Calculated properties

We ran DFT-r2SCAN on Ti₃VC₃N (No. 160) and found that its cell parameter a is 3.013 angstrom and its unit-cell edge length c is 29.42 angstrom.

We ran DFT-r2SCAN on MgZn5S5Se (Cm) and found that its cell parameter a is 16.90 angstrom, its unit-cell parameter b is 3.874 angstrom and its unit-cell edge length c is 7.746 angstrom.

When Zn₅CdSe₆ (No. 21) is calculated with DFT-r2SCAN, the cell parameter a is 5.744 angstrom, the unit-cell parameter b is 17.21 angstrom and the unit-cell edge length c is 5.745 angstrom.

Experiment gives SnSe (Pnma) a = 11.516, b = 4.151, c = 4.446 Å (295 K, powder XRD, on the paper's own axes) and a density of 6.179 g/cm³ (orthorhombic, 300 K). We ran r2SCAN+rVV10 on α-SnSe (Pnma) and found that its cell parameter a is 11.59 angstrom, its unit-cell parameter b is 4.130 angstrom, its unit-cell edge length c is 4.572 angstrom, its crystal density is 5.997 g cm⁻³, its mean nearest-neighbour distance is 2.755 angstrom and its average interlayer spacing is 5.797 angstrom.

We ran DFT-PBEsol on the Fe_Co defect (site 3 of 3) in Co₆Ru (No. 166) (4.17% Fe) and found that its cell parameter a is 2.508 angstrom, its unit-cell edge length c is 42.27 angstrom, its avg. dopant–NN distance (12 neighbors) is 2.490 angstrom and its per-atom volume change ΔV/V0 is 0.259 %.

Measurements on NaLaSe2 (R-3m) find a = 4.35, c = 20.808 Å (powder X-ray diffraction). When NaLaSe2 (R-3m) is calculated with DFT-r2SCAN, the cell parameter a is 4.371 angstrom and the unit-cell edge length c is 20.74 angstrom.

When the In_Tl defect (6-fold site) in Tl₃Cs₂Br₅ (No. 12) (1 in 9) is calculated with DFT-r2SCAN, the cell parameter a is 17.52 angstrom, the unit-cell parameter b is 4.780 angstrom, the unit-cell edge length c is 12.45 angstrom, the avg. dopant–NN distance (6 neighbors) is 3.358 angstrom and the per-atom volume change ΔV/V0 is -0.157 %.

Measurements on NiTi2 (Fd-3m) find a = 11.319 Å (diffraction). When NiTi₂ (No. 227) is calculated with DFT-r2SCAN, the cell parameter a is 11.24 angstrom.

We ran DFT-r2SCAN on the Mo_In defect in chalcopyrite copper indium telluride (1 in 8) and found that its cell parameter a is 6.213 angstrom, its unit-cell edge length c is 12.42 angstrom, its avg. dopant–NN distance (4 neighbors) is 2.653 angstrom and its per-atom volume change ΔV/V0 is -1.224 %.

We ran DFT-r2SCAN on Ag3Zn4Al4 (P-1) and found that its cell parameter a is 4.970 angstrom, its unit-cell parameter b is 6.244 angstrom, its unit-cell edge length c is 6.362 angstrom, its crystal density is 6.659 g cm⁻³, its mean nearest-neighbour distance is 2.708 angstrom and its separation of the closest pair of atoms is 2.665 angstrom.

We ran DFT-r2SCAN on BiSc₂S (No. 166) and found that its cell parameter a is 3.902 angstrom and its unit-cell edge length c is 19.97 angstrom.

We ran DFT-r2SCAN on the Ni_Ga defect in Ga₂SiO₅ (No. 63) (12.5% Ni) and found that its cell parameter a is 3.549 angstrom, its unit-cell parameter b is 9.660 angstrom, its unit-cell edge length c is 9.306 angstrom, its avg. dopant–NN distance (6 neighbors) is 1.982 angstrom and its per-atom volume change ΔV/V0 is -0.378 %.

We ran r2SCAN+rVV10 on Li substituting for Bi (site 2 of 2) in GeBi4Te7 (P-3m1) (25% Li) and found that its cell parameter a is 4.305 angstrom, its unit-cell edge length c is 22.92 angstrom, its avg. dopant–NN distance (6 neighbors) is 2.881 angstrom and its per-atom volume change ΔV/V0 is -8.401 %.

We ran DFT-r2SCAN on the Al_C defect in RhBa₃C₃N₃ (No. 176) (1 in 12) and found that its cell parameter a is 9.285 angstrom, its unit-cell edge length c is 5.846 angstrom, its average nearest-neighbor distance at the doped site is 1.750 angstrom and its per-atom volume change ΔV/V0 is 2.575 %.

We ran DFT-r2SCAN on the Hg_Ga defect (site 2 of 6) in a sheet of Ga₆Te₅Se (1 in 18) and found that its cell parameter a is 4.079 angstrom, its unit-cell parameter b is 23.57 angstrom, its thickness d from the bottommost to the topmost atom is 5.259 angstrom, its avg. dopant–NN distance (4 neighbors) is 2.724 angstrom and its change in the in-plane area per atom is 1.498 %.

When the Al_Si defect in Cu₂LaGeSi (No. 107) (1 in 5) is calculated with DFT-r2SCAN, the cell parameter a is 4.205 angstrom, the unit-cell edge length c is 10.02 angstrom, the avg. dopant–NN distance (5 neighbors) is 2.493 angstrom and the per-atom volume change ΔV/V0 is 0.986 %.

When the Lu_Zr defect in zirconium trisulfide (No. 11) (1 in 8) is calculated with r2SCAN+D3(BJ), the cell parameter a is 5.157 angstrom, the unit-cell parameter b is 3.638 angstrom, the unit-cell edge length c is 9.032 angstrom, the avg. dopant–NN distance (8 neighbors) is 2.726 angstrom and the per-atom volume change ΔV/V0 is 0.952 %.

When CdZnSe2 (Pmn21) is calculated with DFT-r2SCAN, the cell parameter a is 4.144 angstrom, the unit-cell parameter b is 7.292 angstrom and the unit-cell edge length c is 6.790 angstrom.

We ran DFT-r2SCAN on the Ga_Al defect in AlRb₆Sb₃ (No. 11) (1 in 4) and found that its cell parameter a is 10.71 angstrom, its unit-cell parameter b is 6.260 angstrom, its unit-cell edge length c is 12.43 angstrom, its avg. dopant–NN distance (3 neighbors) is 2.636 angstrom and its per-atom volume change ΔV/V0 is -0.087 %.

When Hf substituting for Mo in Ti3Mo2Ni (P4/mmm) (1 in 8) is calculated with DFT-r2SCAN, the cell parameter a is 3.145 angstrom, the unit-cell edge length c is 9.247 angstrom, the avg. dopant–NN distance (14 neighbors) is 2.943 angstrom and the per-atom volume change ΔV/V0 is 1.943 %.

When the In_Sn defect (site 1 of 3) in Sn₄ZnCu₃Sr₂ (No. 21) (1 in 12) is calculated with DFT-r2SCAN, the cell parameter a is 6.352 angstrom, the unit-cell parameter b is 6.331 angstrom, the unit-cell edge length c is 11.17 angstrom, the avg. dopant–NN distance (4 neighbors) is 2.719 angstrom and the per-atom volume change ΔV/V0 is 0.020 %.

Measurements on SnTi3 (P63/mmc) find a = 5.9 Å (Ni3Sn type) and a density of 6 g/cm³. We ran DFT-r2SCAN on hexagonal SnTi₃ and found that its cell parameter a is 5.888 angstrom, its unit-cell edge length c is 4.750 angstrom, its crystal density is 6.108 g cm⁻³, its mean nearest-neighbour distance is 2.915 angstrom and its separation of the closest pair of atoms is 2.909 angstrom.

We ran DFT-r2SCAN on Pb substituting for Sn in TaSn2 (P3212) (1 in 18) and found that its cell parameter a is 5.383 angstrom, its unit-cell edge length c is 7.420 angstrom, its avg. dopant–NN distance (10 neighbors) is 3.064 angstrom and its per-atom volume change ΔV/V0 is 0.674 %.

We ran DFT-r2SCAN on Mo₄WSi₃ (No. 140) and found that its cell parameter a is 9.624 angstrom, its unit-cell edge length c is 4.930 angstrom, its crystal density is 9.484 g cm⁻³, its mean nearest-neighbour distance is 2.508 angstrom and its separation of the closest pair of atoms is 2.465 angstrom.

We ran DFT-r2SCAN on BiAuSr (No. 216) and found that its cell parameter a is 7.135 angstrom, its crystal density is 9.024 g cm⁻³, its mean nearest-neighbour distance is 3.090 angstrom and its average distance from Au to its 8 nearest neighbors is 3.090 angstrom.

When the W_Nb defect in NbTaN (No. 164) (1 in 8) is calculated with DFT-r2SCAN, the cell parameter a is 3.093 angstrom, the unit-cell edge length c is 9.711 angstrom, the avg. dopant–NN distance (3 neighbors) is 2.155 angstrom and the per-atom volume change ΔV/V0 is -0.782 %.

In experiments on Nb3Te4 (P63/m), a = 10.671, c = 3.647 Å. We ran DFT-r2SCAN on Nb₃Te₄ (No. 176) and found that its cell parameter a is 10.81 angstrom and its unit-cell edge length c is 3.665 angstrom.

We ran DFT-r2SCAN on Ti substituting for Nb in NbW5Mo2 (I4/mmm) (1 in 4) and found that its cell parameter a is 6.345 angstrom, its unit-cell edge length c is 6.347 angstrom, its avg. dopant–NN distance (8 neighbors) is 2.742 angstrom and its per-atom volume change ΔV/V0 is -0.469 %.

When the N_O defect in CuSr₂O₂Cl (No. 166) (1 in 8) is calculated with DFT-r2SCAN, the cell parameter a is 4.023 angstrom, the unit-cell edge length c is 27.49 angstrom, the average nearest-neighbor distance at the doped site is 1.730 angstrom and the per-atom volume change ΔV/V0 is 0.703 %.

When BiRh₁₈P₁₁ (No. 5) is calculated with DFT-PBEsol, the cell parameter a is 9.640 angstrom, the unit-cell parameter b is 12.54 angstrom and the unit-cell edge length c is 7.294 angstrom.

When the Zn_Al defect (next to 9 Al and 3 Pt) in Al₃Cu₃Pt (No. 160) (1 in 12) is calculated with DFT-r2SCAN, the cell parameter a is 2.774 angstrom, the unit-cell edge length c is 43.23 angstrom, the avg. dopant–NN distance (12 neighbors) is 2.727 angstrom and the per-atom volume change ΔV/V0 is -0.521 %.

When Sb substituting for Pb in Y2Au2Pb (P42/mnm) (1 in 8) is calculated with DFT-r2SCAN, the cell parameter a is 7.965 angstrom, the unit-cell edge length c is 7.528 angstrom, the avg. dopant–NN distance (14 neighbors) is 3.450 angstrom and the per-atom volume change ΔV/V0 is -0.092 %.